| Crystal | Symmetry | Case | Functional | Result | experiment |
|---|---|---|---|---|---|
| Sr2MgZn | Cmmm, No. 65 | - | r2SCAN | cell parameter a 5.542 Å; unit cell dimension b 5.569 Å; lattice parameter c 8.534 Å; density 3.341 g/cc; mean nearest-neighbor separation 3.430 Å; mean bond length at the Zn site for 8-fold coordination 3.364 Å | - |
| CaAsN | P21/m, No. 11 | - | PBEsol | cell parameter a 4.996 Å; unit cell dimension b 3.920 Å; lattice parameter c 5.548 Å; density 3.975 g/cc; mean nearest-neighbor separation 1.983 Å; β angle of the conventional unit cell 97.30 deg | - |
| tetragonal zirconium oxide | - | at 20 GPa | r2SCAN | cell parameter a 3.521 Å; lattice parameter c 5.021 Å; density 6.574 g/cc; mean nearest-neighbor separation 2.074 Å; smallest first-neighbour distance of oxygen 2.074 Å; first-shell O bond distance (max.) 2.074 Å | ZrO2 (P42/nmc) at ambient pressure: a = 3.592, c = 5.179 Å (diffraction); ZrO2 (tetragonal, P42/nmc) at ambient pressure: density 6.1 g/cm³ (theoretical density) |
| ScAlN2 | P4/mmm | +3.6% biaxial strain in the (001) plane | r2SCAN | cell parameter a 3.159 Å; lattice parameter c 4.228 Å; density 3.933 g/cc; mean nearest-neighbor separation 2.114 Å; smallest first-neighbour distance of aluminum 2.114 Å; first-shell Al bond distance (max.) 2.234 Å | - |
| Nb4B2SnTe | P-6m2, No. 187 | -2.4% uniaxial strain along [11-20] | r2SCAN | cell parameter a 3.408 Å; lattice parameter c 13.30 Å; density 8.055 g/cc; mean nearest-neighbor separation 2.427 Å; smallest first-neighbour distance of boron 2.263 Å; first-shell B bond distance (max.) 2.295 Å | - |
| Ta8AlGaGe2 | P422, No. 89 | -2.4% biaxial strain in the (001) plane | r2SCAN | cell parameter a 6.120 Å; lattice parameter c 5.245 Å; density 14.28 g/cc; mean nearest-neighbor separation 2.636 Å; smallest first-neighbour distance of tantalum 2.643 Å; first-shell Ta bond distance (max.) 3.274 Å | - |
| HfPdSi | Pnma | - | r2SCAN | cell parameter a 6.571 Å; unit cell dimension b 3.863 Å; lattice parameter c 7.558 Å; density 10.84 g/cc; mean nearest-neighbor separation 2.560 Å; shortest interatomic distance involving Pd 2.477 Å | a = 6.57, b = 3.874, c = 7.565 Å (diffraction, on the paper's own axes) |
| tungsten disulphide (WS2) | R-3m, No. 166 | - | r2SCAN+D3(BJ) | cell parameter a 3.203 Å; density 7.659 g/cc; mean nearest-neighbor separation 2.416 Å; mean bond length at the W site for 6-fold coordination 2.416 Å | WS2 (hexagonal, P63/mmc): density 7.5 g/cm³ (298 K) |